Simulation summary

Calculations on In$_{2}$TeSe$_{2}$ (I4$_{1}$md) with HSE06 hybrid DFT yield a calculated band gap of 2.20 eV.

Measurements on AuIn5Te8 (alloy, P-42c) find a band gap of 0.77 eV (UV-vis absorption). Calculations on the gold indium telluride AuIn$_{5}$Te$_{8}$ (C2) with HSE06 hybrid DFT yield a calculated band gap of 0.71 eV.

Calculations on gallium(III) phosphite (P6$_{3}$/m) with HSE06 hybrid DFT yield a calculated band gap of 7.54 eV.

Calculations on the calcium lead bromide CaPbBr$_{4}$ (C2/m) with HSE06 hybrid DFT yield a calculated band gap of 3.96 eV.

With HSE06 hybrid DFT, we obtain for the lanthanum platinum tin phosphide LaPt$_{2}$SnP (P4/nmm) a calculated band gap of 0.00 eV.

With r2SCAN meta-GGA, we obtain for Sr2CaZn9 (R-3m) a calculated band gap of 0.00 eV.

With HSE06 hybrid DFT, we obtain for the nickel cobalt telluride NiCoTe$_{2}$ (Ibam) a calculated band gap of 0.00 eV.

With HSE06 hybrid DFT, we obtain for CsTm5Te8 (C2/m) (remark: 4f levels left out) a calculated band gap of 1.43 eV.

With HSE06 hybrid DFT, we obtain for Zn$_{2}$Ba$_{2}$ClF$_{7}$ (P2$_{1}$/m) a calculated band gap of 6.35 eV.

Calculations on InGeF$_{3}$ (P2$_{1}$/m) with HSE06 hybrid DFT yield a calculated band gap of 3.52 eV.

With HSE06 hybrid DFT, we obtain for C$_{11}$H$_{14}$N$_{4}$O$_{5}$ (P-1) a calculated band gap of 4.33 eV.

With r2SCAN meta-GGA, we obtain for the cerium manganese scandium sulfide Ce$_{2}$MnScS$_{6}$ (R3) a calculated band gap of 0.00 eV.

With HSE06 hybrid DFT, we obtain for potassium tetrathioarsenate (Pnma) a calculated band gap of 3.31 eV.

Calculations on YICl$_{2}$ (C2/m) with HSE06 hybrid DFT yield a calculated band gap of 4.38 eV.

Calculations on NiPdAu2O4 (C2/m) with HSE06 hybrid DFT yield a calculated band gap of 0.37 eV.

Calculations on KCs$_{3}$Sb$_{2}$O$_{5}$ (Cm) with HSE06 hybrid DFT yield a calculated band gap of 3.96 eV.

Calculations on the Mg-Pd-Sn compound Mg$_{2}$Pd$_{5}$Sn (Pbam) with HSE06 hybrid DFT yield a calculated band gap of 0.00 eV.

Calculations on the manganese indium zirconium selenide MnInZrSe$_{3}$ (Cmcm) with HSE06 hybrid DFT yield a calculated band gap of 0.00 eV.

Calculations on SnLi$_{2}$P$_{2}$O$_{7}$ (P-1) with r2SCAN meta-GGA yield a calculated band gap of 4.61 eV.

With r²SCAN+U, we obtain for K2NaNpF6 (P21/c) a calculated band gap of 2.07 eV.

With HSE06 hybrid DFT, we obtain for Cs2SbBr5 (I4mm) a calculated band gap of 3.31 eV.

With HSE06 hybrid DFT, we obtain for schaurteite (Ca$_{3}$Ge(SO$_{4}$)$_{2}$(OH)$_{6}$·3H$_{2}$O) a calculated band gap of 6.78 eV.

With r²SCAN+rVV10, we obtain for the barium silver gallium telluride BaAg$_{2}$GaTe$_{4}$ (I-42m) a calculated band gap of 0.00 eV.

With HSE06 hybrid DFT, we obtain for SrRhCuAs2 (I-4m2) a calculated band gap of 0.00 eV.

With HSE06 hybrid DFT, we obtain for the sodium lithium neptunium sulfide NaLi$_{2}$NpS$_{4}$ (I-4m2) a calculated band gap of 1.57 eV.

Calculations on the francium silver molybdenum chloride Fr$_{2}$AgMoCl$_{6}$ (Fm-3m) with HSE06 hybrid DFT yield a calculated band gap of 2.81 eV.

With r2SCAN meta-GGA, we obtain for the Ag-Zn-Ga compound Ag$_{2}$Zn$_{2}$Ga$_{7}$ (C2/c) a calculated band gap of 0.00 eV.

Calculations on RhPtZn (Cm) with r2SCAN meta-GGA yield a calculated band gap of 0.00 eV.

With r2SCAN meta-GGA, we obtain for the lithium strontium iridium oxide Li$_{3}$Sr$_{2}$IrO$_{6}$ (P-1) a calculated band gap of 0.59 eV.

Calculations on Ca2La2MgTi3O12 (P21/c) with HSE06 hybrid DFT yield a calculated band gap of 3.51 eV.

Calculations on GeHTe (P-1) with HSE06 hybrid DFT yield a calculated band gap of 0.37 eV.

Calculations on C7H9Cl2GaN (C2/m) with HSE06 hybrid DFT yield a calculated band gap of 4.19 eV.